Crystal; Symmetry; System; Functional; Remark; Calculated band gap [eV]; lab value
AgAlS2; P3m1; +2% uniaxial strain along [1-100], other dimensions held; PBE0@PBE; -; 3.57; unstrained AgAlS2 (I-42d): band gap 3.13 eV (single crystal, room-temperature gap)
NiZnSb; F-43m; -; GGA-PBEsol; -; 0.00; -
t-HfO2; -; -; revPBE; -; 4.90; HfO2 (phase not stated): band gap 6.0 eV
ordered WS1.25Se0.75; Pm; Pm order with 25% unlike pairs; r2SCAN+rVV10; -; 0.87; -
LiAgCl2; Pmn2_1; -; PW91; -; 2.38; -
Cs3Bi; Fm-3m; at 2 GPa; HSE06; -; 1.39; Cs3Bi (phase not stated) at ambient pressure: band gap 0.5 eV
C5Si; P3m1; -0.75% biaxial strain in the (0001) plane; PBE0; -; 2.65; -
MgH2; Pnma; -; GW (G₀W₀@PBE); -; 3.34; -
PbSiO4; Pmn2_1; -; HSE06@PBE; -; 1.23; -
zinc-blende InP; -; +2% biaxial strain in the (001) plane; GW (G₀W₀@PBE); -; 0.64; unstrained InP (cubic (-43m), F-43m): band gap 1.35 eV
In3V3N8; P-6; -2.4% biaxial strain in the (0001) plane, other dimensions held; GGA-PBE; doubtful: the gap is so narrow that the bands may be crossed or inverted; 0.13; -
Zn2SSe; P3m1; -; r²SCAN; -; 2.09; -
Na2Cu4S3; C2/m; +2.4% biaxial strain in the (010) plane; HSE06; -; 0.61; -
Ti2CdN2; P4mm; -; revPBE; -; 0.00; -
LiSbTe2; P-3m1; -3% uniaxial strain along [0001], other dimensions held; HSE06@PBE; -; 0.86; -
MnNi2O3; P-3m1; on the lattice of CuNi2O3; GGA-PBE; -; 0.00; -
Cu2SnS3; Cm; +1% uniaxial strain along [100]; GGA-PBEsol; -; 0.00; -
cubic BAs; F-43m; +0.5% biaxial strain in the (001) plane; GW (G₀W₀@PBE); -; 1.69; unstrained BAs (cubic, F-43m): band gap 1.81 eV
HfSnSi2O8; I-4m2; -; LDA+U; -; 2.56; -
AgAuB2C2; P-3m1; -3% biaxial strain in the (0001) plane; vdW-DF-cx; -; 0.00; -
Si clathrate VIII; -; +1.2% uniaxial strain along [001]; LDA; -; 1.13; unstrained Si (phase not stated): band gap 1.1 eV (indirect, bulk)
ordered YIn0.5Ga0.5O3; R3; at 8 GPa; GGA-PBEsol; -; 3.04; -
Fe2PtNi5; Pmm2; +1% uniaxial strain along [001]; GGA-PBEsol; -; 0.00; -
Nb3CrN4; Imm2; at 12 GPa; GGA-PBEsol; -; 0.00; -
chalcopyrite CuGaSe2; -; +0.5% uniaxial strain along [001]; PBE+D3(BJ); -; 0.17; unstrained CuGaSe2 (I-42d): band gap 1.64 eV
SnPtSe4; -; sheet; HSE06@PBE; -; 1.50; -
Na5LiS6; Amm2; +1.6% biaxial strain in the (010) plane; HSE06@PBE; -; 1.67; -
smithsonite (ZnCO3); -; at 5 GPa; r²SCAN; -; 4.40; -
CuCrO2; C2/m; -; HSE03; -; 2.93; CuCrO2 (R-3m): band gap 3.2 eV
MgZn2O3; Cm; +2% uniaxial strain along [010], other dimensions held; HSE06@PBE; -; 3.07; MgZn2O3 (alloy, P63mc): band gap 3.99 eV (film, optical transmission)
alpha-LiAlO2; -; +2.4% uniaxial strain along [1-100]; vdW-DF-C09; -; 5.85; -
Cu2GaAlO4; C2/m; -; GGA-PBEsol; -; 1.24; CuAl0.5Ga0.5O2 (alloy, R-3m): band gap 2.84 eV (optical absorption)